formula  space group  case  functional  remark  result  experiment
hexagonal HfWN₂  P6̄  +0.75% isotropic strain within the (0001) plane  DFT-PBEsol  -  electronic density of states near the Fermi level (within about 0.4 eV) 0.160 states/eV per atom; strain energy per atom 2.483 meV per atom; average in-plane stress (tensile positive) 4.757 GPa  -
tetragonal Y₂AsPO₈  I4̄2d  -  MACE-MPA-0 (machine-learned potential)  without LO-TO splitting  top zone-centre optical mode 1076 1/cm  -
GeBi3SbTe7  P3m1  -  HSE06@PBE  doubtful: the step to a band edge, which was taken from another method's bands, may not hold here  calculated E_g (direct) 0.530 eV  -
trigonal Zn₂SSe  P3m1  +3% strain along the [112̄0] axis, no transverse cell relaxation  HSE06@PBE  -  calculated band gap 2.32 eV  -
cubic MoAl₂  Fm3̄m  -  DFT (LDA)  -  calculated band gap 0.00 eV  MoAl2 (phase not stated): band gap = 0 eV (metallic, no gap)
ferroelectric LiNbO₃  -  -  DFT-r2SCAN  -  calculated E_g (direct) 4.068 eV  smallest direct gap = 4.12 eV (optical absorption)
orthorhombic Sn₂GeSiO₈  Cmm2  -2.4% isotropic strain within the (010) plane  DFT-PBEsol  -  cell volume per atom 9.9 Å^3/atom  -
tetragonal CoPt₂Si₆  I4/mmm  +6.75% [100]/[001] shear strain  DFT-PBE  -  electronic density of states near the Fermi level (within about 0.2 eV) 0.181 states/eV per atom; strain energy per atom 10.80 meV per atom; τ 3.310 GPa  -
hexagonal Na₈Li₃InPb₄  P6̄m2  -  PET-MAD-S 1.6 (machine-learned potential)  -  formation energy -0.22 eV per atom  -
rhombohedral In₂PSb  R3m  -  vdW-DF-cx  -  cell volume per atom 30.6 Å^3/atom  -
trigonal InGa₂Sb₂As  P3m1  pressurized to 6 GPa  DFT-r2SCAN  -  cell volume per atom 26.3 Å^3/atom  -
monoclinic In₂GaAlN₄  Pm  -  DFT-HSE06  -  calculated band gap 1.79 eV  -
L10 FePt  -  -  revPBE  -  magnetic moment per atom 1.62 Bohr magnetons per atom  net moment = 1.7 μB/atom
tetragonal PdNiGeSi  P4mm  -  DFT-PBEsol  -  crystallographic density D_x 8.227 g/cm³; average nearest-neighbor distance ⟨d_NN⟩ 2.441 angstrom; cell parameter a 3.284 angstrom; c-axis lattice parameter 4.975 angstrom; average distance from the Pd site to its 6 nearest neighbors 2.496 angstrom  -
alpha′-CoFe  -  (001)-plane biaxial strain: -3%, cell clamped out of plane  EAM (force field)  -  strain energy per atom 26.71 meV per atom; average in-plane stress (tensile positive) -13.35 GPa  -
alpha-Nb₂C  Pnma  uniaxial strain ∥ [010]: -1.6%  DFT-PBEsol  -  d_max from Nb to its first coordination shell 2.226 angstrom; average lateral strain 0.369 %  -
monoclinic CrTeO₄F  C2/c  -  PBE+U  -  cell parameter a 7.827 angstrom; unit-cell parameter b 7.851 angstrom; c-axis lattice parameter 7.737 angstrom; conventional unit-cell parameter β 120.3 degrees  -
rhombohedral TiNiSi₄  R3̄m  -  DFT (LDA)  -  electronic density of states near the Fermi level (within about 0.2 eV) 0.343 states/eV per atom  -
tetragonal BaTaPO₂  P4/mmm  -  DFT-PBEsol  -  formation energy -2.02 eV per atom  -
tetragonal YAgOS  I4̄m2  pressurized to 4 GPa  DFT-PBE  -  cell parameter a 5.162 angstrom; c-axis lattice parameter 10.51 angstrom; crystallographic density D_x 5.807 g/cm³; average nearest-neighbor distance ⟨d_NN⟩ 2.464 angstrom; shortest center-to-vertex distance in the S coordination polyhedron 2.581 angstrom; d_max from S to its first coordination shell 2.640 angstrom  -
tetragonal InAuO  P4/mmm  -  DFT (LDA)  -  formation energy -0.11 eV per atom  -
GeSn3O4  -  sheet  DFT-r2SCAN  -  electron affinity 2.56 eV  -
trigonal MnZnO₂  P3m1  alternating spin-up and spin-down (101̄0) planes  DFT-PBEsol  -  maximum local spin moment 4.133 μ_B; energy referenced to the solution from a ferromagnetic initial guess -255.9 meV per Mn atom  -
MgPbO₂  -  sheet  PBE0@PBE  doubtful  electron affinity 1.12 eV  -
orthorhombic Al₂PAs  Pmn2₁  +1.6% isotropic strain within the (001) plane  DFT-PBEsol  -  static dielectric constant 11.3  -
B2 KBr  -  pressurized to 2 GPa  DFT (LDA)  -  calculated E_g (direct) 4.659 eV  KBr (Fm-3m) at ambient pressure: band gap = 7.4 eV
zinc-blende ZnSe  -  +2% isotropic strain within the (111) plane  Stillinger-Weber (force field)  -  strain energy per atom 6.612 meV per atom; average in-plane stress (tensile positive) 2.386 GPa  -
tetragonal LiInSe₂  P4/mmm  -  DFT-PBE  -  electronic density of states near the Fermi level (within about 0.2 eV) 0.495 states/eV per atom; average Fermi velocity 2.894 10⁵ m/s; relative energy E_rel (reference: Pna21 structure) 185.5 meV per atom  -
cubic FePtPd₂  Fm3̄m  -  MACE-MPA-0 (machine-learned potential)  -  formation energy -0.01 eV per atom  -
hexagonal HfZrMo₂N₄  P6̄m2  -1% isotropic strain within the (0001) plane  DFT-PBE  -  electronic density of states near the Fermi level (within about 0.4 eV) 0.276 states/eV per atom; strain energy per atom 4.023 meV per atom; average in-plane stress (tensile positive) -5.949 GPa  -
SrGaAl2Si  P-3m1  -  RPBE  doubtful: it includes the strain energy of another functional's geometry  formation energy -0.25 eV per atom  -
hexagonal TiSSe  P6₃mc  using the SnSSe cell parameters  rSCAN  -  calculated band gap 0.40 eV  -